DFT results

Within LDA, YNiP<sub>2</sub> (#119) is found to have a mean atomic volume of 15.8 Å³/atom.

Sc<sub>2</sub>HfGa<sub>5</sub> (#107) was studied in PET-OMat-S (machine-learned potential), where its mean atomic volume equals 18.3 Å³/atom.

ordered In<sub>0.5</sub>Ga<sub>0.5</sub>As (#8) was studied in HISS, where its mean atomic volume equals 25.0 Å³/atom.

Within r²SCAN, ZnY3N (Pm-3m) is found to have a mean atomic volume of 21.6 Å³/atom.

Al<sub>4</sub>BSb<sub>5</sub> (#160) was studied in rev-vdW-DF2, where its mean atomic volume equals 28.0 Å³/atom.

MgHgS2 (P-4m2) (-2% uniaxial strain along [100]) was studied in revM06, where its mean atomic volume equals 24.1 Å³/atom.

Within PBEsol, Ta4C2PS (P-6m2) is found to have a mean atomic volume of 13.3 Å³/atom.

Within SCAN, Mg7Zn (P-6m2) is found to have a mean atomic volume of 21.0 Å³/atom.

Within r²SCAN, KVBrCl5 (Imm2) is found to have a mean atomic volume of 29.4 Å³/atom.

NaLiSrSiO<sub>4</sub> (#82) (biaxial ε<sub>∥</sub> = -2%, (001) plane) was studied in PBEsol, where its mean atomic volume equals 11.7 Å³/atom.

ordered YSc<sub>0.5</sub>In<sub>0.5</sub>N<sub>2</sub> (#65) (biaxial ε<sub>∥</sub> = +1.2%, (001) plane) was studied in PET-OMat-S (machine-learned potential), where its mean atomic volume equals 13.8 Å³/atom.

WS (#187) was studied in PBEsol, where its mean atomic volume equals 14.1 Å³/atom.

W<sub>3</sub>Ag (#71) was studied in r²SCAN, where its mean atomic volume equals 16.2 Å³/atom.

RbTaSe<sub>2</sub> (#187) was studied in PET-OMat-S+D3(BJ) (machine-learned potential), where its mean atomic volume equals 23.1 Å³/atom.

Within PBEsol, CsMgAgTe<sub>2</sub> (#119) is found to have a mean atomic volume of 32.1 Å³/atom.

Within PBEsol, ordered Ba<sub>0.5</sub>Sr<sub>0.5</sub>PbO<sub>3</sub> (#44) is found to have a mean atomic volume of 15.2 Å³/atom.

HfMoS<sub>2</sub>Te<sub>2</sub> (#187) was studied in rev-vdW-DF2, where its mean atomic volume equals 23.9 Å³/atom.

Within PBEsol, ordered In<sub>0.5</sub>Al<sub>0.5</sub>P<sub>0.5</sub>Sb<sub>0.5</sub> (#25) (biaxial ε<sub>∥</sub> = -2%, (001) plane) is found to have a mean atomic volume of 26.3 Å³/atom.

Within optB86b-vdW, PdPbS<sub>4</sub> (#12) is found to have a mean atomic volume of 21.0 Å³/atom.

Within PBEsol, Ta<sub>2</sub>CN (#38) is found to have a mean atomic volume of 11.6 Å³/atom.

ordered SnS<sub>0.5</sub>Se<sub>0.5</sub>Te (#156) (biaxial ε<sub>∥</sub> = +1%, (0001) plane) was studied in HSE06+D3(BJ), where its mean atomic volume equals 26.3 Å³/atom.

Sr<sub>2</sub>GeS<sub>4</sub> (#11) was studied in PBEsol, where its mean atomic volume equals 24.4 Å³/atom.

As measured, Mg3Sb2 (P-3m1) has a volume of 26.18 Å³/atom (diffraction). Within LDA, α-Mg<sub>3</sub>Sb<sub>2</sub> is found to have a mean atomic volume of 24.9 Å³/atom.

Within PBEsol, ordered Cd<sub>0.25</sub>Hg<sub>0.75</sub>Te (#121) is found to have a mean atomic volume of 34.5 Å³/atom.

Within PET-OMat-S (machine-learned potential), NiW<sub>3</sub>B<sub>4</sub> (#8) is found to have a mean atomic volume of 10.1 Å³/atom.

Ga<sub>4</sub>BSb<sub>5</sub> (#160) was studied in PBEsol, where its mean atomic volume equals 26.3 Å³/atom.

Sc<sub>6</sub>RhP<sub>2</sub> (#189) was studied in optB88-vdW, where its mean atomic volume equals 19.2 Å³/atom.

Within PET-OMat-S (machine-learned potential), Al<sub>2</sub>BAs<sub>3</sub> (#156) (at 3 gigapascals) is found to have a mean atomic volume of 19.7 Å³/atom.

AgZn<sub>2</sub>AlO<sub>4</sub> (#121) was studied in LDA, where its mean atomic volume equals 11.7 Å³/atom.

CrGe<sub>4</sub> (#229) was studied in AM05, where its mean atomic volume equals 17.7 Å³/atom.

Zn<sub>7</sub>S<sub>2</sub>Se<sub>3</sub>Te<sub>2</sub> (#160) was studied in HSE12s, where its mean atomic volume equals 23.9 Å³/atom.

Ba<sub>3</sub>OS<sub>2</sub> (#164) (+2.4% strain applied along the [1-100] axis) was studied in MACE-MPA-0 (machine-learned potential), where its mean atomic volume equals 29.7 Å³/atom.